Calculations on Pb5S2Br6 in C2/m with HSE06+D3 yield a calculated energy gap of 2.37 eV.

With HSE, we obtain for TlScThF8 in Amm2 a calculated energy gap of 5.05 eV.

Calculations on MnThTa<sub>2</sub>O<sub>6</sub> in Imm2, #44 with r2SCAN+U yield a calculated energy gap of 0.47 eV.

Calculations on CaZnOS in R3m, #160 with r2SCANh yield a calculated energy gap of 3.91 eV. When CaZnOS (P63mc) is measured, the optical gap is 4.5 eV (the peak of the host exciton's band, not its onset, at 10 K, by luminescence excitation spectroscopy, on a powder).

With r²SCAN, we obtain for ordered Na<sub>0.8</sub>Li<sub>0.2</sub>F in Imm2, #44 a calculated energy gap of 7.51 eV.

Calculations on Ni5Pd3 in P4/mmm with r²SCAN yield a calculated energy gap of 0.00 eV.

With HSE, we obtain for RbPbF<sub>3</sub> in P2<sub>1</sub>/c, #14 a calculated energy gap of 5.29 eV.

Calculations on ReGeAs in P2<sub>1</sub>/m, #11 with r²SCAN yield a calculated energy gap of 0.00 eV.

Calculations on CsRb<sub>2</sub>BiF<sub>6</sub> in P2<sub>1</sub>, #4 with HSE yield a calculated energy gap of 6.42 eV.

Calculations on Cs4BSe2I3 in C2/m with HSE yield a calculated energy gap of 4.37 eV.

With HSE, we obtain for RbSbBrF<sub>3</sub> in P-1, #2 a calculated energy gap of 4.77 eV.

With HSE, we obtain for HoAgSe<sub>2</sub> in P2<sub>1</sub>2<sub>1</sub>2<sub>1</sub>, #19 (remark: 4f levels left out) a calculated energy gap of 1.99 eV.